DFT results

| formula | symmetry | system | theory | remark | result | observed |
|---|---|---|---|---|---|---|
| AlGa2In2As4P | Cm | - | GGA-PBEsol | - | V/N 24.2 Å^3/atom | - |
| InV2 | I4/mmm | (001) biaxial strain, ε = -2% | r²SCAN | - | V/N 15.5 Å^3/atom | - |
| RbKAuAs | P21/m | on the lattice of RbKAgAs | r²SCAN | - | avg. NN distance rNN 2.991 Å; average Au-site bond length (2 nearest neighbors) 2.519 Å | - |
| In2ZnS2Se2 | P1 | at 8 GPa | SCAN0 | - | theoretical band gap 3.19 eV | - |
| Sn2Pb2In4Rb3K | I4mm | - | MACE-MPA-0 (machine-learned potential) | - | bulk modulus K 13 GPa | - |
| CaBa2Na3P2Sb | Amm2 | - | GGA-PBEsol | doubtful | low-frequency dielectric constant 24.7 | - |
| GaRh2Zr | I4/mmm | - | HSE | - | E_f -1.13 eV per atom | - |
| cubic boron nitride | - | +2% [001] uniaxial strain, lateral dimensions fixed | ωB97X | - | theoretical direct band gap 15.64 eV | BN (hexagonal layered, P63/mmc): smallest direct gap 6.36 eV (film, 300 K, photocurrent excitation spectroscopy) |
| In2ZnCu2Se5 | Cm | same cell size and shape as Cu2CdIn2Se5 | MACE-MPA-0+D3(BJ) (machine-learned potential) | without LO-TO splitting | maximum zone-center phonon frequency (no LO-TO splitting) 216 1/cm | - |
| infinite-layer CuSrO2 | P4/mmm | (001) biaxial strain, ε = -0.8% | HSE | - | V/N 13.0 Å^3/atom | - |
| aluminium monoxycarbide | I-42d | - | evGW0@r2SCAN | - | theoretical band gap 3.25 eV | - |
| Rh3Nb2Mg | P4/mmm | - | r²SCAN | - | calculated density 9.315 g/cm3; avg. NN distance rNN 2.725 Å; lattice constant a 2.934 Å; lattice constant c 10.74 Å; average Rh-site bond length (12 nearest neighbors) 2.805 Å | - |
| La2O2ClBr | P4mm | - | GGA-PBEsol | - | E_f -3.20 eV per atom | - |
| Nb3Mo4Cu | I4/mmm | - | GGA-PBEsol | - | bulk modulus K 220 GPa | - |
| Y3SbBi2 | P-3m1 | - | r²SCAN | - | E_f -1.23 eV per atom | - |
| Cu2ZnSiSe2Te2 | Fmm2 | - | HSE | without LO-TO splitting | maximum zone-center phonon frequency (no LO-TO splitting) 390 1/cm | - |
| LiFeI4 | I-4 | - | HISS | not the ground state | θD from the mean sound velocity 78.32 K | - |
| FeCrV4 | P4/mmm | (001) biaxial strain, ε = +2% | PET-OMAD-S (machine-learned potential) | without LO-TO splitting | maximum zone-center phonon frequency (no LO-TO splitting) 312 1/cm | - |
| RbBrF2 | R-3m | (0001) biaxial strain, ε = -2.25% | r²SCAN | - | E_strained − E_unstrained 1.544 meV/atom; mean biaxial stress (tension positive) -0.408 GPa | - |
| Zr2PtS3Se3 | P3m1 | - | r2SCAN+D3(BJ) | - | harmonic average of the effective mass of holes over crystal directions 1.039 m0 | - |
| In5Al2As4Bi3 | R3m | - | HSE | - | theoretical band gap 0.00 eV | - |
| ordered In0.5Ga0.5S | R3m | (0001) biaxial strain, ε = -1% | r2SCAN+D3(BJ) | - | strain perpendicular to the (0001) plane 0.626 % | - |
| MgZn2Se3 | Cm | - | GGA-PBEsol | - | harmonic average of the effective mass of holes over crystal directions 0.313 m0; arithmetic mean of the Voigt and Reuss shear moduli 21.84 GPa; VRH Young's modulus 58.22 GPa; maximum zone-centre vibrational frequency of the computational cell 306.1 1/cm; ΔH_mix relative to MgSe (R3m) and ZnSe (R3m) 14.25 meV/atom; VRH Poisson's ratio 0.333 | - |
| Al3P2As | P-4m2 | - | GGA-PBEsol | doubtful | low-frequency dielectric constant 10.9 | - |